First-principles data

PBE+D3(BJ) gives Bi3SbTe6 in C2/m, #12 a density of 7.599 g/cc, a nearest-neighbor distance averaged over all atoms of 3.056 Å, a lattice parameter along the a axis of 15.10 Å, a cell parameter along the b axis of 8.713 Å, a unit-cell parameter c of 11.25 Å and a lattice parameter β (conventional cell) of 116.6 degrees.
MACE-MPA-0 (machine-learned potential) gives Ni (nickel) in I4/mmm, #139 a cell volume per atom of 10.9 Å^3/atom. In experiments on Ni (Fm-3m), the volume is 10.94 Å³/atom (293 K, diffraction).